Simulation summary

Within DFT (PBE), wurtzite GaSb (remark: doubtful: the gap is so narrow that the bands may be crossed or inverted) is found to have a calculated direct gap Eg,dir of 0.048 eV. In the lab, GaSb (P63mc) shows a band gap of 0.84 eV (nanostructure, monochromated valence EELS onset).

rutile FeF₂ in P4₂/mnm (+0.5% uniaxial strain along [001]) was studied in DFT (PBE), where its largest on-site spin moment equals 3.605 μB, its ΔE vs. the undeformed cell equals 0.086 meV atom⁻¹ and its applied uniaxial stress (σ > 0 for tension) equals 0.430 GPa. Experiment gives unstrained FeF2 (rutile, P42/mnm) an ordered moment of 4.05 μB (powder, for Fe, neutron diffraction).

Within EAM (force field), the Ti-W-Co compound TiWCo₄ in F4̄3m (-3% uniaxial strain along [110], other dimensions held) is found to have a ΔE vs. the undeformed cell of 11.84 meV atom⁻¹ and an applied uniaxial stress (σ > 0 for tension) of -10.14 GPa.

Within DFT (PBEsol), the Fe-Ni compound FeNi₇ in Cmmm (-2.4% uniaxial strain along [001]) is found to have a lattice parameter along the a axis of 4.910 angstrom, a b of 7.039 angstrom, a c-axis length of 4.797 angstrom, a mass density of 9.349 g cm⁻³, an average nearest-neighbor distance of 2.395 angstrom and a distance from iron to the closest atom in its first coordination shell of 2.399 angstrom.

cubic Ti₂C was studied in PET-MAD-S 1.6 (machine-learned potential), where its V/N equals 13.3 Å3/atom.

SnO₂ (tin oxide) in Pbcn (on the lattice of PbO2) was studied in r2SCAN meta-GGA, where its bulk modulus equals 89 GPa. Experiment gives unstrained SnO2 (Pbcn) a bulk modulus of 199 GPa (powder, X-ray diffraction in a diamond anvil cell).

PbZnSnSe₄ (lead zinc tin selenide) in I4̄ (+1% uniaxial strain along [001]) was studied in PET-OMAD-S (machine-learned potential), where its V/N equals 30.2 Å3/atom.

LuAlO₃ (lutetium aluminum oxide) in Imma (+3% shear strain between [100] and [010]) was studied in DFT (PBEsol), where its harmonic mean of the directional hole effective masses equals 1.050 m_e, its ΔE vs. the undeformed cell equals 2.547 meV atom⁻¹ and its shear stress τ equals 2.743 GPa.